With DFT-HSE06, we obtain for cubic calcium ruthenium trioxide in Pm-3m a largest spin moment on one atom of 1.112 μB. With MACE-MPA-0 (machine-learned potential), we obtain for InGaAlP3 in Cm a volume of 22.7 Å³/atom. With DFT-PBEsol, we obtain for WC-type tantalum(III) nitride (-2% biaxial strain in the (0001) plane) a lowest optical phonon at the zone centre (negative if imaginary) of 556.0 cm⁻¹. With DFT-PBEsol, we obtain for TiSiC2 in P63mc (on the lattice of HfSiC2) a mean distance to the nearest neighbour of 2.003 Å and a mean distance from the Ti site to its 4 nearest neighbours of 2.082 Å. Calculations on CuPt-ordered In2AsSb with DFT-PBE yield a lattice constant a of 4.537 Å, a lattice constant c of 22.23 Å, a density of 5.359 g/cm³, a mean distance to the nearest neighbour of 2.730 Å, a shortest distance from Sb to its first shell of neighbours of 2.820 Å and a longest distance from Sb to its first shell of neighbours of 2.872 Å. Calculations on Ga2AlAs3 in Imm2 (+1.6% uniaxial strain along [010], other dimensions held) with GFN1-xTB (tight binding) (remark: without LO-TO splitting) yield a top optical phonon of 315 cm-1. With DFT (LDA), we obtain for antiperovskite Fe3NiN (-0.75% uniaxial strain along [110]) a density of states at the Fermi level of 1.381 states/eV per atom, a spin polarisation near the Fermi level of -43.71 % and a largest spin moment on one atom of 1.782 μB. Calculations on GeSiO4 in Cmmm (+2.4% uniaxial strain along [001], other dimensions held) with DFT-PBEsol yield an energy relative to the unstrained cell of 8.595 meV/atom and a uniaxial stress, positive in tension of 13.54 GPa. Calculations on Ag2GaVTe4 in I-4 (+2% uniaxial strain along [001]) with BLYP yield a volume of 33.6 Å³/atom. Calculations on Nb2WMoS8 in Cm with PBE+D3(BJ) yield a shortest distance from S to its first shell of neighbours of 2.407 Å and a longest distance from S to its first shell of neighbours of 2.467 Å. Calculations on sidorenkite (Na3MnCPO7) (+1.6% uniaxial strain along [010]) with MACE-MPA-0 (machine-learned potential) yield an energy relative to the unstrained cell of 0.728 meV/atom and a uniaxial stress, positive in tension of 1.135 GPa. With DFT-r2SCAN, we obtain for Ni5Hg4Ga in P4/m a calculated band gap of 0.00 eV. With DFT-HSE06, we obtain for CdZnSSe in P3m1 a calculated smallest direct gap of 1.628 eV. In experiments on Cd0.5Zn0.5S0.5Se0.5 (wurtzite, P63mc), the band gap is 2.45 eV (film, 300 K, optical transmission). With WC, we obtain for PdCo2B in Pnma a density of states within about 0.4 eV of the Fermi level of 0.945 states/eV per atom, a spin polarisation near the Fermi level of -59.97 % and a largest spin moment on one atom of 1.266 μB. With PET-OMat-S (machine-learned potential), we obtain for VSe (vanadium(II) selenide) in P63/mmc an energy relative to the rocksalt structure of -217.2 meV/atom. With MS2, we obtain for a sheet of Mo2S3Se (-2.4% biaxial strain in its plane) (remark: doubtful) an electron affinity of 4.25 eV. With DFT-r2SCAN, we obtain for HfTa2C3 in P-3m1 (-1.5% uniaxial strain along [1-100]) a density of states within about 0.2 eV of the Fermi level of 0.271 states/eV per atom. With DFT-PBE, we obtain for Nb6FeCo6Zn16 in Fm-3m a volume of 14.2 Å³/atom. Calculations on W4Nb in I4/mmm with DFT-PBE yield a calculated band gap of 0.00 eV. Calculations on a sheet of BiSbTe3 (+6% biaxial strain in its plane) with PET-OMAD-S (machine-learned potential) yield an energy relative to the unstrained cell of 39.21 meV/atom and a mean in-plane stress, positive in tension of 2.923 N/m. Calculations on Ba3Hf3Al2 in P-4m2 (at 6 GPa) with PET-MAD-S 1.6 (machine-learned potential) yield a volume of 25.4 Å³/atom. With DFT-PBE, we obtain for In2Ga3PSb4 in R3m (-3% biaxial strain in the (10-10) plane, other dimensions held) an energy relative to the unstrained cell of 20.18 meV/atom and a mean in-plane stress, positive in tension of -3.690 GPa. Calculations on Ga4Al4N7P in Cm (+2.4% biaxial strain in the (010) plane, other dimensions held) with DFT-PBEsol yield a mean distance to the nearest neighbour of 1.957 Å, a shortest distance from Ga to its first shell of neighbours of 1.973 Å and a longest distance from Ga to its first shell of neighbours of 2.218 Å. Calculations on Ta2NbN3 in Pmc21 with MACE-MPA-0 (machine-learned potential) yield a volume of 11.4 Å³/atom. With RPBE, we obtain for Ti2N2O in Cmc21 an energy of formation of -1.72 eV/atom. Calculations on Mn2FePd3 in Cmmm (+3.6% shear strain between [100] and [001]) with DFT-PBEsol yield a density of states within about 0.2 eV of the Fermi level of 0.911 states/eV per atom, a spin polarisation near the Fermi level of -63.46 %, a largest spin moment on one atom of 3.673 μB, an energy relative to the unstrained cell of 5.001 meV/atom and a shear stress of 3.224 GPa. Calculations on SrTaNb2O6 in Amm2 (-3% biaxial strain in the (100) plane) with DFT (LDA) yield a density of states within about 0.2 eV of the Fermi level of 0.415 states/eV per atom, an energy relative to the unstrained cell of 26.38 meV/atom and a mean in-plane stress, positive in tension of -11.73 GPa. Calculations on Ru6GeAs in R-3m with PET-OMat-S (machine-learned potential) yield an energy of formation of 0.19 eV/atom. Calculations on AlSb (aluminium antimonide) in P63/mmc with TPSS yield an energy of formation of 0.04 eV/atom. When AlSb (zincblende, F-43m) is measured, the formation enthalpy is -50.4 kJ/mol (298.15 K). Calculations on CsInCl3 in P63/mmc with PET-OMat-S (machine-learned potential) yield a volume of 35.0 Å³/atom. Calculations on HfGeZr2S8 in C222 with DFT-PBEsol yield a volume of 23.4 Å³/atom. With PBE0@PBE, we obtain for WMo3S4Se4 in P3m1 (+2% biaxial strain in the (0001) plane) a calculated smallest direct gap of 1.828 eV.